First-principles data

compound	space group	case	method	remark	result	experimental value
Ge1 Os1	P213	+1.6% biaxial strain in (111), no Poisson relaxation	PET-OMAD-S+D3(BJ) (machine-learned potential)	-	lowest optical phonon at the zone centre (negative if imaginary) 96.42 cm⁻¹	-
ordered In0.25Ga0.75Se0.5S0.5	P3m1	-	LDA	-	hole mass (harmonic mean over directions) 0.229 m_e	-
Zn4SSe2Te	Pmm2	-	PBE0@PBE	-	computed smallest direct gap 2.783 eV	-
Co	Fm-3m	starting from orthorhombic Fmmm	r2SCAN	-	net moment 1.81 μB per atom	saturation moment per atom = 1.7 μB (fcc, approximate value)
Al1 N6 Sc2 Y3	Cm	+1.6% biaxial strain in (100), no Poisson relaxation	PBEsol	-	energy relative to the unstrained cell 8.569 meV/atom; mean in-plane stress, positive in tension 6.809 GPa	-
ordered In0.25Ga0.25Al0.5N	Pm	(001) plane strained biaxially by +1%	HSE06@PBE	-	computed smallest direct gap 2.674 eV	-
F6 Fe1 In1 Rb2	Fm-3m	-	r2SCAN	-	net moment 0.00 μB per atom	-
HfZrTiN3	Imm2	-	SevenNet-0 (machine-learned potential)	-	volume 11.3 Å³ per atom	-
PbHfO3	P4mm	-0.8% uniaxial strain along [001]	PET-OMat-S (machine-learned potential)	-	energy relative to the unstrained cell 0.473 meV/atom; uniaxial stress, positive in tension -1.337 GPa	-
Mo2 Si6 W1	C222	-	SevenNet-0 (machine-learned potential)	-	volume 13.6 Å³ per atom	-
Cu1 Ga1 O1 S1	P3m1	-	PBE	-	density of states within about 0.2 eV of the Fermi level 0.344 states/eV per atom	-
ordered In0.625Al0.375N	C2/m	(010) plane strained biaxially by -0.5%	SevenNet-l3i5 (machine-learned potential)	-	energy relative to the unstrained cell 0.669 meV/atom; mean in-plane stress, positive in tension -1.881 GPa	-
Cu1 Se1	Fm-3m	-	PET-OMAD-S (machine-learned potential)	-	volume 16.0 Å³ per atom	Cu1 Se1 (P63/mmc): volume = 19.31 Å³/atom (diffraction)
Ba2 Hf1 O6 Ru1	P4/mmm	-	HSE03	not the ground state; doubtful: the k-mesh, or the interpolation on it, may be too coarse	net moment 0.21 μB per atom	-
ordered Cd0.5Hg0.5S0.5Te0.5	Pmm2	-	SCAN	doubtful: it includes the strain energy of another functional's geometry	energy of formation -0.36 eV per atom	-
Hf2 Nb3	Fmmm	(100) plane strained biaxially by +1.5%	PBEsol	-	density of states within about 0.2 eV of the Fermi level 1.569 states/eV per atom; energy relative to the unstrained cell 3.468 meV/atom; mean in-plane stress, positive in tension 2.046 GPa	-
Al1 Li2 O4 Sc1	P-3m1	-	r2SCAN	-	lowest optical phonon at the zone centre (negative if imaginary) -190.8 cm⁻¹	-
ordered Sn0.1Ge0.9	Imm2	[001] axis strained uniaxially by +1.6%	GFN1-xTB (tight binding)	-	density of states within about 0.2 eV of the Fermi level 0.030 states/eV per atom; energy relative to the unstrained cell 1.279 meV/atom; uniaxial stress, positive in tension 1.040 GPa	-
alpha-LiFeO2-type LiInO2	-	(001) plane strained biaxially by +3%	PBEsol	doubtful	hole mass (harmonic mean over directions) 1.333 m_e	-
Hf5CuSn3	P63/mcm	-1% biaxial strain in the (0001) plane	PBEsol	-	density of states within about 0.4 eV of the Fermi level 0.700 states/eV per atom; energy relative to the unstrained cell 3.694 meV/atom; mean in-plane stress, positive in tension -3.102 GPa	-
Eu4 O5 Sr1	I4/m	-	PBE+U	-	net moment 2.80 μB per atom	-
Sn3PbO4	-	sheet, +0.8% uniaxial strain in its plane, at right angles to a shortest lattice vector	HSE06@PBE	-	computed band gap 3.61 eV	-
Co1 Cu3	C2/m	-	PET-OMat-S (machine-learned potential)	-	shear modulus (Hill average) 60.29 GPa; Young's modulus (Hill average) 160.1 GPa; Poisson's ratio (Hill average) 0.328; longitudinal speed of sound in a polycrystal 5.122 km/s; transverse speed of sound in a polycrystal 2.593 km/s; elastic Debye temperature 382.8 K	-
Cd1 Pb5 Te6	C2/m	[100] axis strained uniaxially by -1%	GFN1-xTB (tight binding)	-	energy relative to the unstrained cell 0.397 meV/atom; uniaxial stress, positive in tension -0.451 GPa	-